Calculated properties

| formula | symmetry | system | functional | remark | result | lab value |
|---|---|---|---|---|---|---|
| FeCo2In | P4/mmm | - | MACE-MPA-0 (machine-learned potential) | without LO-TO splitting | highest zone-center phonon frequency 267 cm-1 | - |
| CsCaBiBr6 | P-31c | - | HSE06 | doubtful | mean electron effective mass 2.48 m_e | - |
| hexagonal AlRhU | P-62m, no. 189 | +0.75% uniaxial strain along [0001] | PET-OMat-S (machine-learned potential) | - | volume 18.7 Å³/atom | unstrained AlRhU (P-62m): volume = 18.79 Å³/atom (diffraction) |
| rhombohedral Co$_3$RuMoNb | R3m, no. 160 | - | PBEsol | - | net magnetic moment 0.17 μB/atom | - |
| monoclinic CO$_2$ | C2/c, no. 15 | at 3 GPa | r2SCAN+D3(BJ) | - | lattice constant a 5.699 Å; lattice constant b 5.766 Å; density 1.972 g/cm³; mean distance to the nearest neighbour 1.158 Å; shortest distance from C to its first shell of neighbours 1.158 Å; longest distance from C to its first shell of neighbours 1.158 Å | CO2 (solid, Pa-3) at ambient pressure: density = 1522 kg/m³ (213 K) |
| Hg2SnBi5 | Cm | - | PBEsol | - | formation energy 0.05 eV/atom | - |
| trigonal Sb$_4$TeSe$_3$I$_4$ | P3m1, no. 156 | - | LDA | - | volume 32.0 Å³/atom | - |
| trigonal TiLiRbF$_6$ | P312, no. 149 | - | PET-MAD-S 1.6 (machine-learned potential) | - | formation energy -3.54 eV/atom | - |